First-principles data

LAK run on alpha-KYbW2O8 finished: formation enthalpy = -2.76 eV per atom
r2SCAN0 run on tetragonal TlS (space group I4/mcm) finished: formation enthalpy = -0.36 eV per atom [expt.: formation enthalpy -0.2732 eV/atom (298 K)]
vdW-DF3-opt2 run on Ni2MnIn (space group Fm-3m) finished: formation enthalpy = -0.08 eV per atom [expt.: formation enthalpy -97.99 kJ/mol (298 K, direct reaction calorimetry)]
r2SCAN+D3 run on chalcopyrite AgAlSe2 finished: formation enthalpy = -0.71 eV per atom
r²SCAN run on AuSe (space group C2/m) finished: formation enthalpy = -0.11 eV per atom [expt.: formation enthalpy -1.9 kcal/mol (α, 298 K)]
vdW-DF-cx run on YAu2 (space group I4/mmm) finished: formation enthalpy = -0.90 eV per atom [expt.: formation enthalpy -253.8 kJ/mol (high-temperature direct synthesis calorimetry)]
PBE0 run on orthorhombic ZnSiN2 finished: formation enthalpy = -0.88 eV per atom
r2SCAN+D3 run on ScAlO3 perovskite finished: formation enthalpy = -3.62 eV per atom